DFT-LDA gives NaGa4 (space group #139) a volume of 18.6 Å³ per atom. Measurements on it find a volume of 20.17 Å³/atom (diffraction).
PBE+D3(BJ) gives MgSnO2 (space group #6) a volume of 17.0 Å³ per atom.
MACE-MPA-0+D3(BJ) (machine-learned potential) gives Ga2S2Te (space group #109) a volume of 25.7 Å³ per atom.
GGA-PBE predicts that Ca2FeSbO6 (space group #11) (pressure: 4.5 GPa) (remark: not the ground state) has a volume of 11.7 Å³ per atom.
GGA-PBEsol predicts that MnFe5Ni6 (space group #123) ((001)-plane biaxial strain: -2%) has a volume of 10.5 Å³ per atom.
SevenNet-0 (machine-learned potential) predicts that Rb4HfPtBr12 (space group #164) has a volume of 36.9 Å³ per atom.
GGA-PBEsol predicts that orthorhombic CaCl2 (space group Pnnm) has a volume of 27.5 Å³ per atom. When it is measured, the volume is 28.09 Å³/atom (diffraction).
GGA-PBEsol predicts that Ru6Ge2Si (space group P-6) (-1% biaxial strain in the (0001) plane) has a volume of 13.7 Å³ per atom.
GGA-PBE gives HgZnS2 (space group #156) a volume of 23.4 Å³ per atom.
LAK predicts that RuNiAl2 (space group #123) has a volume of 12.9 Å³ per atom.
PBE+D3(BJ) gives NbSeTe (space group P-3m1) a volume of 23.4 Å³ per atom.
MACE-MPA-0 (machine-learned potential) predicts that Ba3FeN3 (space group #176) has a volume of 23.2 Å³ per atom.